We ran PET-OMat-S (machine-learned potential) on orthorhombic InB₂Sb₂As (Imm2) and found that its E_form is 0.26 eV per atom.
When ZrTi3O8 (C222) is calculated with SevenNet-l3i5 (machine-learned potential), the E_form is -3.10 eV per atom.
We ran rVV10 on GeSi2C3 (P3m1) and found that its E_form is 0.49 eV per atom.
When monoclinic Zr₃HfO₈ (P2) is calculated with MACE-MPA-0 (machine-learned potential), the E_form is -3.55 eV per atom.
When rhombohedral ZnMg₃SSe₃ (R3m) is calculated with PET-OMat-S (machine-learned potential), the E_form is -1.14 eV per atom.
When orthorhombic In₃Sc₂YN₆ (Imm2) is calculated with r2SCAN, the E_form is -0.97 eV per atom.
When cubic hafnium silicate (HfSiO₄) (F4̄3m) is calculated with PW91, the E_form is -3.03 eV per atom. Experiment gives HfSiO4 (I41/amd) a formation enthalpy of -2050 kJ/mol, or -3.542 eV/atom (powder, 298 K, drop solution calorimetry).
When tetragonal Sn₂CaBaO₆ (P4/mmm) is calculated with PBEsol (remark: doubtful: it includes the strain energy of another functional's geometry), the E_form is -2.19 eV per atom.
When LaLuTi2O6 (I-42m) is calculated with LDA (remark: doubtful: it includes the strain energy of another functional's geometry), the E_form is -3.55 eV per atom.
When tetragonal BaFe₂PBi (I4mm) is calculated with MACE-MPA-0 (machine-learned potential), the E_form is -0.36 eV per atom.
We ran PBE on rhombohedral zinc metastannate (ZnSnO₃) (R3c) and found that its E_form is -1.52 eV per atom.
We ran r2SCAN on cubic CdV₃N (Pm3̄m) (remark: doubtful) and found that its E_form is -0.46 eV per atom.
When monoclinic La₈N₄Te₃Se₃ (Pm) is calculated with PBEsol, the E_form is -1.75 eV per atom.
We ran PBE on monoclinic Mo₄NbTaP₆ (Cm) (remark: doubtful: it includes the strain energy of another functional's geometry) and found that its E_form is -0.76 eV per atom.
We ran PBEsol on NiGe2 (Cmce) and found that its E_form is -0.24 eV per atom.
When rhombohedral ZnCuSe₂ (R3m) is calculated with r2SCAN, the E_form is -0.49 eV per atom.
When Nd2PdO4 (I4/mmm) is calculated with r2SCAN+rVV10 (remark: doubtful: it includes the strain energy of another functional's geometry), the E_form is -2.27 eV per atom.
When orthorhombic NbTaP₂ (Pmm2) is calculated with PET-OMat-S (machine-learned potential), the E_form is -0.96 eV per atom.
When monoclinic AlGaIn₂Se₆ (Cm) is calculated with rSCAN (remark: doubtful: it includes the strain energy of another functional's geometry), the E_form is -0.74 eV per atom.
We ran SevenNet-l3i5+D3(BJ) (machine-learned potential) on rhombohedral cadmium iodide (CdI₂) (R3m) and found that its E_form is -0.86 eV per atom. In the lab, CdI2 (hexagonal) shows a formation enthalpy of -203.3 kJ/mol (298 K).
We ran r2SCAN on tetragonal SnZrPbBaO₆ (P4mm) (remark: doubtful: it includes the strain energy of another functional's geometry) and found that its E_form is -2.63 eV per atom.
When Ba2MnVO6 (P4/mmm) is calculated with PBEsol, the E_form is -2.56 eV per atom.
When ScRh6C2S2 (Pm) is calculated with PBE (remark: doubtful: it includes the strain energy of another functional's geometry), the E_form is -0.18 eV per atom.
We ran r2SCAN on tetragonal ZnPbO₂ (P4mm) (remark: doubtful: it includes the strain energy of another functional's geometry) and found that its E_form is -1.25 eV per atom.
We ran PBE on trigonal MnMgTe₂ (P3̄m1) (remark: not the ground state) and found that its E_form is -0.44 eV per atom.
When cubic Fe₄ScGd (F4̄3m) is calculated with SevenNet-0 (machine-learned potential), the E_form is -0.20 eV per atom.
When monoclinic Ga₅InN₆ (Cm) is calculated with PET-OMAD-S (machine-learned potential), the E_form is -0.48 eV per atom.
When monoclinic Ag₃Na₃Tl₂Se₄ (Cm) is calculated with AM05, the E_form is -0.46 eV per atom.
We ran LDA on Pb4C3Ge (P3m1) (remark: doubtful: it includes the strain energy of another functional's geometry) and found that its E_form is 1.30 eV per atom.
We ran rev-vdW-DF2 on trigonal Pb₄Sn₄C₅Ge₃ (P3m1) and found that its E_form is 0.91 eV per atom.
When monoclinic Al₃B₅N₈ (C2) is calculated with LDA (remark: doubtful: it includes the strain energy of another functional's geometry), the E_form is -1.29 eV per atom.
When cubic tin nitride (Sn₃N₄) (I4̄3d) is calculated with PBE (remark: doubtful: it includes the strain energy of another functional's geometry), the E_form is 0.31 eV per atom.